Formula  Space group  Case  Functional  Remark  Result  experiment
HfO2  P42/nmc  (100) face, film 7.1 angstroms in thickness  HSE03  -  E_vac − E_CBM 1.53 eV  HfO2 (phase not stated): electron affinity 2.7 eV
AlNbO4  P21  (100) face, film 4.9 angstroms in thickness  r2SCAN  -  ionization potential (IP) 7.94 eV  -
Re3Se4Cl  P-1  sheet, 1 layer  SevenNet-l3i5+D3(BJ) (machine-learned potential)  -  energy of cleavage 0.41 J/m2  -
ScCuS2  P3m1  (11-20) surface, 9.4 Å film  PW91  doubtful: it includes the strain energy of another functional's geometry  surface energy γ 0.68 J/m2  -
ordered In0.6Ga0.4P0.4As0.6  R3m  (11-20) face, film 8.2 angstroms in thickness  PET-OMat-S (machine-learned potential)  -  surface energy γ 0.46 J/m2  -
In2GaNAs2  Imm2  -  PBEsol  -  a-axis length 3.848 Å; b-axis lattice constant 12.06 Å; lattice constant c 5.525 Å; ρ 6.000 g/cm3; average nearest-neighbor distance 2.252 Å; minimum atomic pair distance r_min 2.134 Å  -
K4IBr2Cl  I4/mmm  -  PET-OMat-S (machine-learned potential)  -  G_VRH 6.62 GPa; VRH Young's modulus 17.32 GPa; highest Γ-point phonon frequency of the simulation cell 123.7 cm^-1; polycrystalline Poisson's ratio ν (Hill average) 0.308; longitudinal acoustic velocity (polycrystalline average) 2.863 km s⁻¹; aggregate shear-wave velocity VS 1.509 km s⁻¹  -
Zr2GaBi  Amm2  (010) face, film 3.9 angstroms in thickness  PBE  -  work function Φ 3.97 eV  -
InGaZnO4  R3m  neutral In antisite on the Ga site, pure-element reservoirs, 28-atom supercell  r2SCAN  doubtful: it includes the strain energy of another functional's geometry  E_form 1.28 eV  -
Pb3Sn2SSe4  R3m  -  r2SCAN  -  ΔEf -0.56 eV per atom  -
Ga3PAsSb  P3m1  (11-20) face, film 6.1 angstroms in thickness  PBEsol  -  E_vac − E_CBM 4.84 eV  -
CdZn4Te5  R3m  (11-20) surface, 8.7 Å film  PET-OMAD-S (machine-learned potential)  -  surface energy γ 0.28 J/m2  -
Eu4Se3S  Pm-3m  -  PBEsol  -  ΔEf -2.12 eV per atom  -
NiAg3  -  (111) film, about 9 Å thick  r2SCAN  doubtful  average DOS within approximately ±0.2 eV of the Fermi level 0.479 states/eV per atom  -
ZnTe  F-43m  (110) surface, 13.1 Å film  PBE  -  ionization potential (IP) 5.18 eV  ionisation energy 5.76 eV ((110) face)
GeSSe  P21/m  -  vdW-DF-cx  doubtful  average DOS within approximately ±0.2 eV of the Fermi level 0.105 states/eV per atom  -
Hf5Te4  I4/m  (001) face, film 3.8 angstroms in thickness  PBE  -  ionization potential (IP) 3.85 eV  -
ordered GaP0.2As0.8  R3m  (11-20) face, film 4.0 angstroms in thickness  PBEsol  -  average nearest-neighbor distance 2.367 Å; film thickness measured between the outermost atomic centers 2.554 Å; minimum atomic pair distance r_min 2.286 Å  -
MnBiSbTe4  R3m  ultrathin sheet, 1 ML  PBE+D3(BJ)  -  highest spin magnetic moment among all atomic sites 4.144 μ_B  -
ZnSiN2  P3m1  -  PBEsol  -  lowest optical phonon frequency at Γ (imaginary shown as negative) 162.1 cm^-1  -
Al2Cu  P-3m1  (11-20) face, film 4.3 angstroms in thickness  PBEsol  doubtful  work function Φ 4.27 eV  -
BaYCu2O5  P4/mmm  neutral Cu vacancy, 36-atom cell, from the pure elements  PBE  doubtful  E_form 2.18 eV  -
ordered TiPtSi0.5Ge0.5  P-4m2  neutral Pt vacancy (next to 4 Ge and 4 Ti), pure-element reservoirs, 24-atom supercell  SevenNet-0 (machine-learned potential)  -  E_form 2.37 eV  -
CsRbTeSe4  Cm  -  PBE  doubtful  directional harmonic mean hole mass ⟨1/mh*⟩⁻¹ 0.594 mₑ  -